DFT results

Calculations on barium hexafluorogermanate (R-3m, #166) with r²SCAN yield a cell volume per atom of 13.8 Å^3/atom. Experimentally, it has a volume of 13.63 Å³/atom (diffraction).
Calculations on Rb4ZnBeO4 (I222) with HSE06 yield a calculated lowest direct bandgap of 3.80 eV and a ρ_calc of 4.41 g/cm3.
With linear response in r²SCAN, we obtain for Sr5Ga5Si3H2 (R3m, #160) an EPC constant λ of 0.87.
Calculations on cadmium telluride (P6422, #181) with r²SCAN+rVV10 yield a heat of formation of -0.45 eV per atom. Measurements on CdTe (ZnS type, F-43m) find a formation enthalpy of -24.33 kcal/mol (298 K).
With the Bethe-Salpeter equation (on r²SCAN's bands), we obtain for KSr2TaO5 (Immm, #71) a total oscillator strength per unit volume of the lowest-energy bright exciton of 0.35 per nm³, a singlet–triplet energy gap ΔEST of 69.3 meV, a polarization-maximized oscillator strength of the lowest bright excitonic transition of 1.1 per nm³, a BSE binding energy of the lowest singlet exciton of 1.195 eV, a splitting between the lowest singlet and the lowest bright exciton of 455 meV and an energy of the first non-dark singlet exciton relative to the lowest singlet of 455 meV.
With r²SCAN+rVV10, we obtain for ScMoN2 (P63/mmc, #194) a cell volume per atom of 10.4 Å^3/atom.
Calculations on YAgTe2 (P-3m1) (temperature: 300, carriers: holes, doping: 19) with derived from HSE06 and from r²SCAN's bands with HSE06's correction to the gap (with spin-orbit coupling) yield a calculated E_gap with SO coupling of 0.93 eV.
Calculations on Sn4Sb5Te3 (P-3m1, #164) with r²SCAN+rVV10 yield a total magnetic moment per atom of 0.00 μB/atom.
Calculations on NaLi3Au2In2 (P-4m2, #115) (wavelength: 633, thickness: 10) with PBEsol, from the optical spectrum yield a free-carrier plasma energy of 6.64 eV.
With HSE06, we obtain for KBeB2N3 (Cmcm, #63) a calculated lowest direct bandgap of 2.91 eV, a ρ_calc of 2.01 g/cm3 and a ΔE vs. competing phases of -95 meV/atom.
Calculations on strontium disulfide (I4/mcm, #140) with r²SCAN+D3 yield a calculated VBM–CBM gap of 1.67 eV. Measurements on SrS2 (C2/c) find a band gap of 2.47 eV (nanostructure, diffuse reflectance).
Calculations on Sr3H3I2Br (P4/nmm, #129) with r²SCAN+rVV10 yield a K0 of 25 GPa.